Computed values

an optimally tuned hybrid with spin-orbit coupling predicts that Na2CdSnS4 (C2) (geometry: r2SCAN-rVV10) has a calculated minimum direct band gap of 3.81 eV.

BEEF-vdW gives CaTaO2N (Pmc21) a lattice parameter a of 7.859 Å, a lattice constant b of 5.618 Å and a unit-cell edge length c of 5.738 Å.

rVV10 gives tiemannite (mercury selenide) (remark: without LO-TO splitting) a highest phonon wavenumber at q = 0 (without LO–TO splitting) of 114 cm⁻¹. Experiment gives it a highest zone-centre phonon of 133 cm⁻¹ (90 K, Raman scattering).

rVV10 gives iron disilicide (Cmce) a spin moment at the Fe site of 0.00 Bohr magnetons.

PBE gives K2CuIn3Se6 (C2/c) a formation enthalpy of -0.76 eV per atom.

r2SCAN predicts that chromic sulfate (R-3) has a spin moment at the Cr site of 2.41 Bohr magnetons.

r2SCAN+rVV10 gives rhombohedral cesium germanium trichloride a calculated energy band gap of 1.99 eV.

AM05 gives CsSbSe2 (P2_1/c) a formation enthalpy of -0.70 eV per atom.

r2SCANh gives LiBa4Ga5Se12 (P-42_1c) (geometry: r2SCAN-rVV10) a calculated energy band gap of 3.04 eV.

BEEF-vdW gives sanmartinite (zinc tungstate) a B0 of 116 GPa. When it is measured, the bulk modulus is 145 GPa (wolframite, powder, high-pressure x-ray diffraction).

B3LYP gives UO (Fm-3m) a spin moment at the U site of 2.24 Bohr magnetons.

BLYP gives beta-Ag2Te (P21/c) (remark: it relaxed far from the starting structure; of the electrons alone, at long wavelengths) an optical refractive index of 1.79 and an optical anisotropy Δn of 0.599. Experimentally, Ag2Te (P21/c) has a refractive index of 3.4 (β, long-wavelength limit, reflection and transmission).